Simulation summary

Within GGA-PBEsol, SiGe2N4 (P21/m) is found to have a volume of 11.7 Å³/atom. Within optB88-vdW, HfZr3N4 (No. 65) is found to have a volume of 12.0 Å³/atom. SnSiC2 (No. 160) was studied in PET-OMAD-S (machine-learned potential), where its volume equals 13.1 Å³/atom. Within GGA-PBE, Sn2STe (No. 166) is found to have a volume of 28.6 Å³/atom. Within PET-OMAD-S+D3(BJ) (machine-learned potential), BiSbTe3 (No. 160) is found to have a volume of 30.6 Å³/atom. In the lab, NbSe2 (P-6m2) shows a volume of 22.24 Å³/atom (diffraction). 4H-niobium diselenide was studied in r²SCAN+D3(BJ), where its volume equals 21.8 Å³/atom. Within MACE-MPA-0 (machine-learned potential), Rb2CdCl4 (I4/mmm) is found to have a volume of 33.4 Å³/atom. Within r²SCAN, CoIr (No. 123) (remark: doubtful) is found to have a volume of 13.0 Å³/atom. Within GGA-PBEsol, BaLa2ZrO6 (No. 14) is found to have a volume of 16.8 Å³/atom. Within GGA-PBE, MgZnTi2O6 (R3) is found to have a volume of 10.6 Å³/atom. Within GGA-PBEsol, Ge5C (No. 156) is found to have a volume of 19.2 Å³/atom. Within PET-MAD-S 1.6 (machine-learned potential), CdHg3SeTe3 (No. 160) is found to have a volume of 33.9 Å³/atom.